First-principles data

## (11-20)-oriented Al1 As3 Ga1 In1 surface (P3m1, No. 156), d<sub>slab</sub> = 6.2 Å
PBE+D3(BJ) results
E<sub>vac</sub> − E<sub>VBM</sub>: 5.13 eV

## Pb4 S1 Se1 Te2 (Pmm2, No. 25), neutral lead vacancy defect (site 3 of 4), periodic cell with 32 atoms
r²SCAN results
average outward movement of the atoms coordinating the defect site: -0.008 Å
largest displacement magnitude among host-lattice atoms: 0.136 Å

## Sr7Mg (P-6m2)
LDA results
max. Γ phonon freq. (computed cell): 124.4 cm⁻¹
mixing enthalpy (reference states: Sr and Mg, both in space group P63/mmc): 16.54 meV per atom

## Na2AgCuI4 (P-42m)
PET-MAD-S 1.6 (machine-learned potential) results
heat of formation: -0.92 eV/atom

## CrB-type VB (Cmcm)
MACE-MPA-0 (machine-learned potential) results
heat of formation: -0.82 eV/atom
experimental value: formation enthalpy = -138.49 kJ/mol (298 K)

## (11-20)-oriented C1 In2 S1 surface (R3m, No. 160), d<sub>slab</sub> = 5.7 Å
PBE results
E<sub>vac</sub> − E<sub>VBM</sub>: 4.73 eV

## (001)-oriented Al2 Ni1 surface (Immm, No. 71), d<sub>slab</sub> = 16.0 Å
r²SCAN results
density of states N(E) averaged over approximately E<sub>F</sub> ± 0.2 eV: 0.433 states/eV per atom

## (010)-oriented Nb2 O8 V1 W1 surface (Cmm2, No. 35), d<sub>slab</sub> = 3.4 Å
r²SCAN results
remark: not the ground state
WF: 4.81 eV

## InGaAsSb (R3m), Sn substituting for As, under +1.5% of biaxial strain in the (0001) plane (on the ordered crystal's own axes), 1 in 7
PBEsol results
density of states N(E) averaged over approximately E<sub>F</sub> ± 0.4 eV: 0.158 states/eV per atom

## Pt1 S2 (P-3m1, No. 164)
LDA results
remark: doubtful: it includes the strain energy of another functional's geometry
heat of formation: -0.54 eV/atom
experimental value: formation enthalpy = -108.8 kJ/mol

## (001)-oriented Al2 O5 Si1 surface (Cmcm, No. 63), d<sub>slab</sub> = 13.6 Å
HSE06@PBE results
computed minimum vertical band gap: 6.890 eV
experimental value: bulk Al2 O5 Si1 (Pnma): band gap = 9.1 eV (single crystal, XPS valence edge plus core-level electron energy loss onset)

## Cd1 Te4 Zn3 (Pm-3m, No. 221)
PBEsol results
V/N: 23.7 Å^3/atom

## (11-20)-oriented WC-type NbN surface, d<sub>slab</sub> = 8.8 Å
PBEsol results
WF: 4.16 eV
experimental value: NbN (phase not stated): work function = 3.92 eV

## Cs3 O8 Ta1 (I-42m, No. 121), chlorine on the oxygen site (site 1 of 2), substituted fraction x = 1/16
PBE0@PBE results
remark: doubtful
computed width of the largest electronic gap close to E<sub>F</sub>: 3.520 eV

## Ca1 O14 Sn3 Ta4 (R-3m, No. 166)
SCAN results
remark: doubtful
m<sub>h</sub>* (harmonic average over directions): 0.870 m₀

## SnSi2Ge3 (I-4m2), (100) surface, 6.1 Å film, hydrogen-capped
LDA results
conduction band minimum below the vacuum level: 3.26 eV

## Ce1 La1 S2 Ta2 (P4mm, No. 99), scandium on the cerium site, substituted fraction x = 1/4
PBE results
ΔE<sub>sub</sub>: 0.34 eV

## Bi1 Li1 Se1 Te1 (Pmn2<sub>1</sub>, No. 31)
PBEsol results
computed minimum vertical band gap: 1.023 eV

## (10-10)-oriented hexagonal close-packed La surface, d<sub>slab</sub> = 6.3 Å
PBEsol results
γ<sub>surf</sub>: 0.84 J m-2

## As1 Ga3 In3 P3 Sb2 (Cm, No. 8)
PET-OMAD-S (machine-learned potential) results
heat of formation: -0.17 eV/atom

## (100)-oriented Mg3 O5 Zn2 surface (C2/m, No. 12), d<sub>slab</sub> = 17.3 Å
LDA results
remark: doubtful: it includes the strain energy of another functional's geometry
γ<sub>surf</sub>: 3.10 J m-2

## zinc-blende AlP
GFN1-xTB (tight binding) results
Hill shear modulus: 36.63 GPa
Hill Young's modulus E<sub>H</sub>: 93.19 GPa
elastic tensor component C<sub>11</sub>: 101.5 GPa
elastic tensor component C<sub>12</sub>: 51.41 GPa
elastic tensor component C<sub>44</sub>: 47.29 GPa
Poisson's ratio (Hill): 0.272

## Br2 Nb1 S1 Se1 (P-1, No. 2), isolated sheet, 1L
PET-OMat-S+D3(BJ) (machine-learned potential) results
cleavage energy E<sub>cl</sub>: 0.29 J m-2

## Al1 F4 K1 (P4/mbm, No. 127), neutral potassium vacancy defect, periodic cell with 24 atoms
PBEsol results
average outward movement of the atoms coordinating the defect site: 0.272 Å
largest displacement magnitude among host-lattice atoms: 0.293 Å

## (010)-oriented Pd1 Si2 Ti1 surface (P2<sub>1</sub>/m, No. 11), d<sub>slab</sub> = 5.3 Å
PBEsol results
density of states N(E) averaged over approximately E<sub>F</sub> ± 0.2 eV: 0.642 states/eV per atom

## high quartz (SiO<sub>2</sub>)
rigid-ion Morse (force field) results
V/N: 13.8 Å^3/atom
experimental value: volume = 13.23 Å³/atom (diffraction)

## Hf1 Mo2 V1 (P2/m, No. 10)
RPBE results
density of states N(E) averaged over approximately E<sub>F</sub> ± 0.4 eV: 1.020 states/eV per atom

## pyrite-type SiP<sub>2</sub> (Pa-3, No. 205), antimony on the silicon site, substituted fraction x = 1/8
PBEsol results
ΔE<sub>sub</sub>: 1.57 eV

## TiTaAl4 (Amm2), Zr substituting for Ti, 25% Zr
r²SCAN results
density of states N(E) averaged over approximately E<sub>F</sub> ± 0.4 eV: 0.384 states/eV per atom

## trigonal Te (P3<sub>1</sub>21, No. 152), substitutional bismuth, substituted fraction x = 1/27
r2SCAN+D3(BJ) results
remark: doubtful: it includes the strain energy of another functional's geometry
ΔE<sub>sub</sub>: -0.12 eV

## (10-10)-oriented wurtzite MgO surface, d<sub>slab</sub> = 11.5 Å
LDA results
conduction band minimum below the vacuum level: 2.77 eV
experimental value: MgO (Fm-3m): electron affinity = 1 eV

## BaPI (Cc), (010) surface, 10.2 Å film
revPBE+D3(BJ) results
remark: doubtful: it includes the strain energy of another functional's geometry
γ<sub>surf</sub>: -0.25 J m-2